tetragonal NbRh2Cu in P4/mmm, No. 123 was studied in r2SCAN meta-GGA, where its unit-cell parameter a equals 3.980 Å, its c lattice constant equals 3.544 Å, its density equals 10.72 g/cm^3 and its ⟨d_NN⟩ equals 2.664 Å.
Experiment gives Mg2Si (Fm-3m) a = 6.338 Å (cubic) and a density of 1.94 g/cm³ (fluorite, 293 K). Within r2SCAN meta-GGA, Mg2Si in Fm-3m is found to have a unit-cell parameter a of 6.338 Å, a density of 2.001 g/cm^3 and a ⟨d_NN⟩ of 2.744 Å.
rhombohedral ordered PbSe0.8Te0.2 in R-3m, No. 166 (-1% biaxial strain parallel to (0001)) was studied in HSE06 hybrid DFT, where its unit-cell parameter a equals 4.367 Å, its c lattice constant equals 54.59 Å, its density equals 8.175 g/cm^3, its ⟨d_NN⟩ equals 3.095 Å, its minimum first-shell distance around Pb equals 3.077 Å and its d_max from Pb to its first coordination shell equals 3.217 Å.
Experimentally, GeBi2Te4 (hexagonal, R-3m) at ambient pressure has a density of 7.54 g/cm³ (experimental density). Experimentally, GeBi2Te4 (trigonal, R-3m) at ambient pressure has a = 4.322 Å. Within r2SCAN+rVV10, rhombohedral GeBi2Te4 in R-3m, No. 166 (pressure: 1.5 GPa) is found to have a unit-cell parameter a of 4.294 Å, a c lattice constant of 41.08 Å, a density of 7.603 g/cm^3, a ⟨d_NN⟩ of 3.006 Å and a Te-site bond distance averaged over the first neighbor shell of 3.078 Å.
Within HSE06 hybrid DFT, trigonal PbRuTeO6 in P312, No. 149 (-2% biaxial strain parallel to (0001)) is found to have a unit-cell parameter a of 5.129 Å, a c lattice constant of 5.534 Å, a density of 7.004 g/cm^3, a ⟨d_NN⟩ of 1.998 Å, a minimum first-shell distance around Te of 1.921 Å and a d_max from Te to its first coordination shell of 1.921 Å.
As measured, IrCuAl2 (Cmme) has a = 5.065 Å (X-ray powder diffraction, on the paper's own axes). orthorhombic IrCuAl2 in Cmme, No. 67 was studied in r2SCAN meta-GGA, where its unit-cell parameter a equals 5.072 Å, its unit cell dimension b equals 8.055 Å, its c lattice constant equals 5.203 Å, its density equals 9.677 g/cm^3, its ⟨d_NN⟩ equals 2.543 Å and its average distance between Cu and its 12 nearest neighbours equals 2.672 Å.
monoclinic Ba2SnPbO6 in C2/m, No. 12 (+1% [100] uniaxial strain) was studied in HSE06 hybrid DFT, where its unit-cell parameter a equals 10.37 Å, its unit cell dimension b equals 5.912 Å, its c lattice constant equals 5.964 Å, its density equals 7.802 g/cm^3, its ⟨d_NN⟩ equals 2.208 Å and its minimum first-shell distance around Ba equals 2.734 Å.
rhombohedral Zr2Ir3In2 in R-3m, No. 166 was studied in r2SCAN meta-GGA, where its unit-cell parameter a equals 4.609 Å, its c lattice constant equals 21.80 Å, its density equals 12.28 g/cm^3 and its ⟨d_NN⟩ equals 2.755 Å.